Computed values

- Ni (space group Fm-3m): PBE elastic modulus C44 131.8 GPa, largest on-site spin moment 0.656 μ_B [expt.: C44 = 122 GPa (single crystal, 298 K, zero magnetic field), ordered moment = 0.62 μB (for Ni, neutron scattering)]